First-principles data

## rhombohedral In5Al2As7 (R3m, #160), in the In5Al2P7 lattice
DFT (PBEsol) results
calculated minimum vertical band gap: 0.621 eV

## InAlMo2O8 (P-3m1)
DFT (LDA) results
calculated minimum vertical band gap: 3.329 eV

## rhombohedral Pb3SnO6 (R-3, #148)
M11 results
calculated minimum vertical band gap: 7.251 eV

## tetragonal K2AgNbO4 (I-4, #82), in the K2NaNbO4 lattice
HISS+SOC results
calculated minimum vertical band gap: 5.030 eV

## rhombohedral SrSb2SnO6 (R3, #146)
DFT (LDA) results
calculated minimum vertical band gap: 2.841 eV

## hexagonal BeZn2STe2 (P6_3mc, #186), (11-20) plane strained biaxially by -1.5%
PBEsol+D3(BJ) results
calculated minimum vertical band gap: 0.423 eV

## trigonal RbCdAlBr6 (P312, #149)
DD-RSH-CAM results
calculated minimum vertical band gap: 6.276 eV

## ZrTiO4 (I-4m2)
DFT (r2SCAN) results
calculated minimum vertical band gap: 2.926 eV
lab value: ZrTiO4 (alloy, Pbcn): band gap = 3.65 eV (diffuse reflectance at room temperature)

## rhombohedral MgTiO3 (R3c, #161), in the MgSnO3 lattice
hybrid DFT (HSE06) results
calculated minimum vertical band gap: 5.143 eV
lab value: unstrained MgTiO3 (geikielite, R-3): band gap = 3.7 eV

## tetragonal CaCu2SiS4 (I-42m, #121), uniaxially strained by +1.6% along [100], zero transverse strain
GW (G0W0@r2SCAN) results
calculated minimum vertical band gap: 2.740 eV

## rhombohedral LiYSe2 (R-3m, #166), in the LiYS2 lattice
DSH results
calculated minimum vertical band gap: 3.464 eV

## LaYV2O8 (I-4m2), at 3 GPa
hybrid DFT (HSE06) results
calculated minimum vertical band gap: 4.661 eV